CoCu₁₁ (space group C2/m) by DFT (PBEsol) → N(E) within ~0.4 eV of EF 0.519 states/eV per atom, near-EF spin polarization -35.98 %, GH 62.08 GPa, modulus of elasticity (Hill average) 166.2 GPa, largest local magnetic moment (spin contribution) 1.249 μ_B, νH 0.339
Ge₉C (space group I-4) by AM05 → mean atomic volume 20.4 Å³ per atom
Sn₄Se₃Te (space group Cmmm) by PET-OMat-S (machine-learned potential) → mean atomic volume 29.0 Å³ per atom
HfSn2S3Se3 (space group R3) by hybrid DFT (HSE06) → theoretical minimum direct band gap 1.567 eV
Ag₃TlZrS₄ (space group P-43m) by WC → direction-averaged hole mass mh (harmonic mean) 0.797 m_0
Cu₄SiGeTe₆ (space group Cm), (100)-plane biaxial strain: -0.8% by DFT (r2SCAN) → N(E) within ~0.4 eV of EF 0.202 states/eV per atom, ΔE vs. the undeformed cell 1.178 meV per atom, avg. in-plane stress (+ = tension) -0.939 GPa
MgFeCl6 (space group R-3), no spin by DFT (PBEsol) → a 5.874 Å, unit-cell parameter c 15.75 Å, density 3.099 g/cm³, nearest-neighbor distance averaged over all atoms 2.256 Å
InGa₇Se₅S₃ (space group P3m1), (0001)-plane biaxial strain: -3% by HSE06+D3 → mean atomic volume 23.4 Å³ per atom
NiVO4 (space group C2/m) by AM05 (remark: doubtful: it includes the strain energy of another functional's geometry) → enthalpy of formation -1.66 eV atom⁻¹
Ru₃GaGe₂ (space group P6/mmm) by MACE-MPA-0 (machine-learned potential) → lowest ω_opt(Γ) (< 0 if imaginary) -60.69 cm⁻¹
Ta₂Co₅NiAl₄ (space group I4/mmm) by hybrid DFT (HSE06) → theoretical energy band gap 0.00 eV
RuAl₂B₂ (space group P4/mbm) by optB86b-vdW → N(E) within ~0.2 eV of EF 0.237 states/eV per atom
magnesium metasilicate ilmenite, (11-20)-plane biaxial strain: +1.5% by PET-OMAD-S+D3(BJ) (machine-learned potential) → ΔE vs. the undeformed cell 4.927 meV per atom, avg. in-plane stress (+ = tension) 5.886 GPa
nickel diselenide (NiSe₂) (space group C2/m), +3.6% (001) biaxial strain, out-of-plane dimension fixed by PET-OMAD-S (machine-learned potential) → ΔE vs. the undeformed cell 28.06 meV per atom, avg. in-plane stress (+ = tension) 6.689 GPa
InSbS₃ (space group P3m1), with the lattice vectors of InSbSe₃ by rVV10 → direction-averaged hole mass mh (harmonic mean) 0.794 m_0
Zr₂Co₂Li (space group Immm) by PET-OMat-S (machine-learned potential) → GH 18.17 GPa, modulus of elasticity (Hill average) 51.60 GPa, νH 0.420, polycrystalline longitudinal sound velocity 4.506 km s⁻¹, polycrystalline shear wave velocity 1.673 km s⁻¹, Debye temperature (elastic) 225.7 K
MnHgCl₂ (space group C2/m) by hybrid DFT (HSE06) → theoretical energy band gap 2.17 eV
SiSe2 (space group Ibam), +1.5% uniaxial strain along [100] by SCAN0 → theoretical energy band gap 3.82 eV [measured: unstrained SiSe2 (phase not stated): band gap = 2.4 eV]
Pr₂S₂Te (space group I4/mmm) by DFT (PBEsol) → net magnetization 0.80 μB/atom
SOI2 (space group P21/m) by rev-vdW-DF2 → theoretical minimum direct band gap 1.051 eV
W₂MoSe₄Te₂ (space group P3m1), (0001)-plane biaxial strain: +0.75% by HSE06+D3 → electron effective mass m* 0.39 m_0
Mo10B4AsP (space group I422), -1% uniaxial strain along [100] by DFT (r2SCAN) → N(E) within ~0.4 eV of EF 0.626 states/eV per atom, ΔE vs. the undeformed cell 1.299 meV per atom, uniaxial stress (+ tensile, − compressive) -3.354 GPa
Ge₅S₆ (space group C2/m) by DFT (PBEsol) → enthalpy of formation -0.27 eV atom⁻¹
WMo2S2Se2Te2 (space group P3m1), -2% biaxial strain in the (0001) plane by PBE0 → theoretical energy band gap 0.69 eV
Sn₄Ge₂Se₃Te₃ (space group P2/m) by DFT (PBEsol) → theoretical energy band gap 0.00 eV
LaNiCu₂ (space group R3m) by WC (remark: doubtful: it includes the strain energy of another functional's geometry) → enthalpy of formation -0.19 eV atom⁻¹
C₂₄H₂₂N₂O₄ (space group P-1) by GLLB-SC → direction-averaged hole mass mh (harmonic mean) 3.199 m_0
V₅CuFe₄ (space group P4/mmm) by rVV10 → bulk modulus B 206 GPa
CuAgB₂Se₄ (space group I-4), (001)-plane biaxial strain: +1.5% by DFT (PBEsol) → ΔE vs. the undeformed cell 2.454 meV per atom, avg. in-plane stress (+ = tension) 1.551 GPa
CuFeS2 (space group I-4), +4.5% uniaxial strain along [001] by hybrid DFT (HSE06) → net magnetization 0.00 μB/atom
Fe₃Sn (space group Pm-3n) by DFT (r2SCAN) → N(E) within ~0.2 eV of EF 0.348 states/eV per atom, near-EF spin polarization -36.64 %, largest local magnetic moment (spin contribution) 2.840 μ_B [measured: Fe3Sn (P63/mmc): ordered moment = 2.27 μB (single crystal, for Fe, 2 K, SQUID saturation magnetisation per Fe)]
C4H10N2S4 (space group P21/c), at 2 GPa by rVV10 (remark: without LO-TO splitting) → highest phonon wavenumber at q = 0 (without LO–TO splitting) 3287 cm⁻¹